DFT-HSE06 predicts that AgCu5Ni (R3m) (-1% biaxial strain in the (0001) plane) has an electronic DOS in a window of about ±0.2 eV centered on the Fermi energy of 0.317 states/eV per atom, an E(ε) − E(0) of 2.079 meV per atom and a mean in-plane stress (negative in compression) of -2.774 GPa.
SG4 predicts that C3Hf2Mo2 (R3m) has a cell volume per atom of 12.4 Å3/atom.
Experiment gives As2GeZn (I-42d) a volume of 22.40 Å³/atom (diffraction). DFT-r2SCAN gives As2GeZn (Fdd2) a cell volume per atom of 22.5 Å3/atom.
When FOSc (P21/c) is measured, the volume is 11.46 Å³/atom (diffraction). MACE-MPA-0 (machine-learned potential) gives FOSc (R-3m) a cell volume per atom of 11.1 Å3/atom.
SCAN predicts that MoN4Zr4 (I4/m) has a cell volume per atom of 12.7 Å3/atom.
PET-OMat-S (machine-learned potential) predicts that CoPdHf3Si4 (Cm) has an E_f of -0.73 eV atom⁻¹.
r2SCAN+D3(BJ) gives Al3Ga5Se7Te (P3m1) (-2.25% biaxial strain in the (0001) plane, other dimensions held) (remark: doubtful) a CBM effective mass of 0.54 mₑ.
DFT (LDA) predicts that TiIrSi (Pnma) (at 10 GPa) has an electronic DOS in a window of about ±0.4 eV centered on the Fermi energy of 0.632 states/eV per atom.
PET-OMat-S (machine-learned potential) predicts that CuGaSe4Sn (I-4) (+1% biaxial strain in the (001) plane) has a cell volume per atom of 26.2 Å3/atom.
DFT (LDA) predicts that Au4W (I4/m) (+2% uniaxial strain along [100], other dimensions held) has an electronic DOS in a window of about ±0.2 eV centered on the Fermi energy of 1.014 states/eV per atom.
DFT-PBEsol predicts that AuCuO4Sr2 (C2/m) has a bulk modulus B0 of 93 GPa.
r2SCAN+D3(BJ) gives PtS6Zr2 (P-31m) (-1% biaxial strain in the (0001) plane) a cell volume per atom of 21.6 Å3/atom.
DFT-PBEsol gives AuNi2 (P-3m1) a cell volume per atom of 12.9 Å3/atom.
DFT-r2SCAN gives AsLi3SSe3 (Cm) (Cm order with 50% unlike pairs) a calculated VBM–CBM gap of 1.87 eV.
DFT-r2SCAN predicts that ordered Y2Se0.5Te2.5 (C2/m) (-1.2% biaxial strain in the (010) plane) has a length of lattice vector a of 18.60 Å, a lattice parameter b of 4.333 Å, a c-axis lattice parameter of 8.576 Å, a volumetric mass density of 5.312 g/cm3, a mean distance to the closest neighbouring atom of 2.987 Å and a shortest Se nearest-neighbour distance of 3.052 Å.
vdW-DF3-opt2 predicts that N8Si5Zr (I-4) has a cell volume per atom of 10.6 Å3/atom.